PET-OMat-S (machine-learned potential) predicts that Sn<sub>2</sub>Si<sub>4</sub>CGe<sub>5</sub> in P3m1, no. 156 has a single-crystal elastic constant C44 of 32.32 GPa.
LDA predicts that Li<sub>3</sub>In in Fm-3m, no. 225 (on the lattice of Li3Cd) has a single-crystal elastic constant C44 of 36.67 GPa and a Poisson's ratio (Hill) of 0.251.
Stillinger-Weber (force field) gives Cd<sub>2</sub>Zn<sub>6</sub>S<sub>5</sub>Se<sub>3</sub> in P3m1, no. 156 a single-crystal elastic constant C44 of 29.90 GPa.
MACE-MPA-0 (machine-learned potential) predicts that AlCu<sub>2</sub>InO<sub>4</sub> in P-3m1, no. 164 (on the lattice of ScCu2InO4) has a single-crystal elastic constant C44 of 28.03 GPa, a Poisson's ratio (Hill) of 0.338, an aggregate compressional wave velocity V<sub>P</sub> of 5.014 km s⁻¹, a S-wave velocity of the polycrystalline material of 2.482 km s⁻¹ and a Θ<sub>D</sub> (elastic) of 346.3 K.
PET-OMat-S (machine-learned potential) gives PtCu<sub>6</sub> in R-3m, no. 166 a single-crystal elastic constant C44 of 46.96 GPa, a Poisson's ratio (Hill) of 0.335, an aggregate compressional wave velocity V<sub>P</sub> of 4.602 km s⁻¹, a S-wave velocity of the polycrystalline material of 2.292 km s⁻¹ and a Θ<sub>D</sub> (elastic) of 329.3 K.
PET-OMAD-S (machine-learned potential) gives Si<sub>5</sub>Ge<sub>7</sub> in P3, no. 143 a single-crystal elastic constant C44 of 39.00 GPa.
PET-OMat-S (machine-learned potential) predicts that α-scandium has a single-crystal elastic constant C44 of 26.44 GPa, a Poisson's ratio (Hill) of 0.289, an aggregate compressional wave velocity V<sub>P</sub> of 5.237 km s⁻¹, a S-wave velocity of the polycrystalline material of 2.851 km s⁻¹ and a Θ<sub>D</sub> (elastic) of 325.2 K. Experiment gives it a C44 of 27.7 GPa (295 K, measured values compiled by Hearmon), a Poisson's ratio of 0.279 (α), a longitudinal speed of sound of 5.57 km/s (polycrystal, transducer transit time), a transverse speed of sound of 3.07 km/s and a Debye temperature of 352 K (low-temperature limit (0 K)).
PET-OMat-S (machine-learned potential) gives Fe<sub>6</sub>Co<sub>6</sub>PtNi in P4mm, no. 99 a single-crystal elastic constant C44 of 116.4 GPa, a Poisson's ratio (Hill) of 0.339, an aggregate compressional wave velocity V<sub>P</sub> of 5.194 km s⁻¹, a S-wave velocity of the polycrystalline material of 2.563 km s⁻¹ and a Θ<sub>D</sub> (elastic) of 377.0 K.
PET-OMAD-S (machine-learned potential) predicts that Ca<sub>4</sub>Bi<sub>2</sub>O in I4/mmm, no. 139 has a single-crystal elastic constant C44 of 24.44 GPa, a Poisson's ratio (Hill) of 0.233, an aggregate compressional wave velocity V<sub>P</sub> of 3.985 km s⁻¹, a S-wave velocity of the polycrystalline material of 2.352 km s⁻¹ and a Θ<sub>D</sub> (elastic) of 262.9 K.
r²SCAN predicts that Au in Fm-3m has a single-crystal elastic constant C44 of 26.62 GPa. Experimentally, Au (Fm-3m) has a C44 of 43.6 GPa (single crystal, 298 K).
SevenNet-l3i5 (machine-learned potential) predicts that La<sub>2</sub>ScIn<sub>9</sub> in P-3m1, no. 164 has a single-crystal elastic constant C44 of 12.12 GPa.
PET-MAD-S 1.6 (machine-learned potential) predicts that ZrSiC<sub>2</sub> in R3m, no. 160 (remark: doubtful: the cell is unstable against strain in DFT) has a single-crystal elastic constant C44 of 29.60 GPa, a Poisson's ratio (Hill) of 0.325, an aggregate compressional wave velocity V<sub>P</sub> of 7.351 km s⁻¹, a S-wave velocity of the polycrystalline material of 3.747 km s⁻¹ and a Θ<sub>D</sub> (elastic) of 526.1 K.
PET-OMat-S (machine-learned potential) gives CdCrF<sub>4</sub> in I4/mcm, no. 140 a single-crystal elastic constant C44 of 29.60 GPa.
SevenNet-0 (machine-learned potential) predicts that Sn<sub>2</sub>CSi<sub>2</sub> in R3m, no. 160 has a single-crystal elastic constant C44 of 20.83 GPa, a Poisson's ratio (Hill) of 0.380, a H<sub>V</sub> (empirical estimate) of 2.261 GPa, an aggregate compressional wave velocity V<sub>P</sub> of 3.982 km s⁻¹, a S-wave velocity of the polycrystalline material of 1.753 km s⁻¹ and a Θ<sub>D</sub> (elastic) of 214.1 K.
PBE+D4 predicts that B1 lanthanum bismuthide has a single-crystal elastic constant C44 of 16.78 GPa.
SevenNet-l3i5 (machine-learned potential) gives SrCdAsF in P4/nmm, no. 129 a single-crystal elastic constant C44 of 18.32 GPa.
PET-OMAD-S (machine-learned potential) gives HfNbN2 in P-6m2 a single-crystal elastic constant C44 of 126.6 GPa, a Poisson's ratio (Hill) of 0.278, an aggregate compressional wave velocity V<sub>P</sub> of 6.267 km s⁻¹, a S-wave velocity of the polycrystalline material of 3.475 km s⁻¹ and a Θ<sub>D</sub> (elastic) of 520.1 K.
PET-OMAD-S+D3(BJ) (machine-learned potential) gives ZrSi<sub>5</sub>C<sub>6</sub> in P31m, no. 157 a single-crystal elastic constant C44 of 117.7 GPa, a Poisson's ratio (Hill) of 0.253, an aggregate compressional wave velocity V<sub>P</sub> of 9.777 km s⁻¹, a S-wave velocity of the polycrystalline material of 5.624 km s⁻¹ and a Θ<sub>D</sub> (elastic) of 836.9 K.
PET-MAD-S 1.6 (machine-learned potential) predicts that Sn3Si4Ge7 in R3m has a single-crystal elastic constant C44 of 31.02 GPa, a Poisson's ratio (Hill) of 0.267, a H<sub>V</sub> (empirical estimate) of 5.342 GPa, an aggregate compressional wave velocity V<sub>P</sub> of 4.844 km s⁻¹, a S-wave velocity of the polycrystalline material of 2.733 km s⁻¹ and a Θ<sub>D</sub> (elastic) of 311.8 K.
PBE gives face-centered cubic rhodium a single-crystal elastic constant C44 of 184.0 GPa, a Poisson's ratio (Hill) of 0.253, an aggregate compressional wave velocity V<sub>P</sub> of 6.162 km s⁻¹, a S-wave velocity of the polycrystalline material of 3.542 km s⁻¹ and a Θ<sub>D</sub> (elastic) of 485.1 K. In the lab, Rh (Fm-3m) shows a C44 of 184.1 GPa (single crystal, 300 K), a Poisson's ratio of 0.27, a longitudinal speed of sound of 6190 m/s, or 6.19 km/s, a transverse speed of sound of 3470 m/s and a Debye temperature of 528.6 K (polycrystal, calorimetric, adiabatic calorimetry at 1.4-4.2 K).
PBEsol predicts that triiron silicide in Pm-3n, no. 223 has a single-crystal elastic constant C44 of 80.08 GPa, a maximum local spin moment of 2.032 μB, a Poisson's ratio (Hill) of 0.280, an aggregate compressional wave velocity V<sub>P</sub> of 6.754 km s⁻¹, a S-wave velocity of the polycrystalline material of 3.732 km s⁻¹ and a Θ<sub>D</sub> (elastic) of 557.5 K. When Fe3Si (D0_3 (AlFe3 type), Fm-3m) is measured, the ordered moment is 2.2 μB (for Fe, 0 K, C site). When Fe3Si (Fm-3m) is measured, the Debye temperature is 477 K.
PET-OMat-S (machine-learned potential) predicts that CsGeCl3 in R3m has a single-crystal elastic constant C44 of 7.16 GPa, a Poisson's ratio (Hill) of 0.245, an aggregate compressional wave velocity V<sub>P</sub> of 2.280 km s⁻¹, a S-wave velocity of the polycrystalline material of 1.326 km s⁻¹ and a Θ<sub>D</sub> (elastic) of 135.0 K.
PET-OMAD-S (machine-learned potential) gives HfTiCN in P4/mmm, no. 123 a single-crystal elastic constant C44 of 141.9 GPa, a Poisson's ratio (Hill) of 0.218, an aggregate compressional wave velocity V<sub>P</sub> of 7.076 km s⁻¹, a S-wave velocity of the polycrystalline material of 4.250 km s⁻¹ and a Θ<sub>D</sub> (elastic) of 634.4 K. In the lab, HfTiCN (alloy, Fm-3m) shows a Poisson's ratio of 0.21 (sound velocity).
PBE gives aluminum in Fm-3m, no. 225 a single-crystal elastic constant C44 of 35.05 GPa, a Poisson's ratio (Hill) of 0.327, an aggregate compressional wave velocity V<sub>P</sub> of 6.657 km s⁻¹, a S-wave velocity of the polycrystalline material of 3.372 km s⁻¹ and a Θ<sub>D</sub> (elastic) of 442.9 K. Measurements on it find a C44 of 28 GPa (fcc, single crystal, 298 K), a Poisson's ratio of 0.34, a longitudinal speed of sound of 6.42 km/s (approximate), a transverse speed of sound of 3.04 km/s (polycrystal, 295 K) and a Debye temperature of 398 K (representative value).
SevenNet-0 (machine-learned potential) gives Mg<sub>3</sub>S<sub>2</sub>Te in P3m1, no. 156 a single-crystal elastic constant C44 of 14.40 GPa, a Poisson's ratio (Hill) of 0.328, an aggregate compressional wave velocity V<sub>P</sub> of 4.848 km s⁻¹, a S-wave velocity of the polycrystalline material of 2.452 km s⁻¹ and a Θ<sub>D</sub> (elastic) of 274.5 K.
MACE-MPA-0+D3(BJ) (machine-learned potential) gives Bi3SbSe6 in R-3m a single-crystal elastic constant C44 of 17.61 GPa.
PBEsol predicts that In<sub>2</sub>GaAs<sub>3</sub> in I-4m2, no. 119 has a single-crystal elastic constant C44 of 39.59 GPa, a Poisson's ratio (Hill) of 0.282, a H<sub>V</sub> (empirical estimate) of 4.568 GPa, an aggregate compressional wave velocity V<sub>P</sub> of 4.252 km s⁻¹, a S-wave velocity of the polycrystalline material of 2.343 km s⁻¹ and a Θ<sub>D</sub> (elastic) of 261.3 K.
r²SCAN gives bcc sodium a single-crystal elastic constant C44 of 6.18 GPa and a Poisson's ratio (Hill) of 0.336. In experiments on Na (Im-3m), the C44 is 4.19 GPa (cubic, single crystal, 299 K) and the Poisson's ratio is 0.34.
MACE-MPA-0 (machine-learned potential) gives La3RuAl2O9 in P4/mmm a single-crystal elastic constant C44 of 65.29 GPa, a Poisson's ratio (Hill) of 0.319, an aggregate compressional wave velocity V<sub>P</sub> of 6.805 km s⁻¹, a S-wave velocity of the polycrystalline material of 3.507 km s⁻¹ and a Θ<sub>D</sub> (elastic) of 516.3 K.
MACE-MPA-0 (machine-learned potential) gives Cu2MnPbS4 in I-42m a single-crystal elastic constant C44 of 9.61 GPa, a Poisson's ratio (Hill) of 0.424, an aggregate compressional wave velocity V<sub>P</sub> of 3.629 km s⁻¹, a S-wave velocity of the polycrystalline material of 1.315 km s⁻¹ and a Θ<sub>D</sub> (elastic) of 161.3 K.
PET-OMat-S (machine-learned potential) gives Ba<sub>2</sub>La<sub>2</sub>MnO<sub>6</sub> in I4/mmm, no. 139 a single-crystal elastic constant C44 of 56.03 GPa.
PET-OMat-S (machine-learned potential) gives K5Sr2Bi3 in I4/mmm a single-crystal elastic constant C44 of 8.73 GPa, a Poisson's ratio (Hill) of 0.251, an aggregate compressional wave velocity V<sub>P</sub> of 2.626 km s⁻¹, a S-wave velocity of the polycrystalline material of 1.515 km s⁻¹ and a Θ<sub>D</sub> (elastic) of 140.4 K.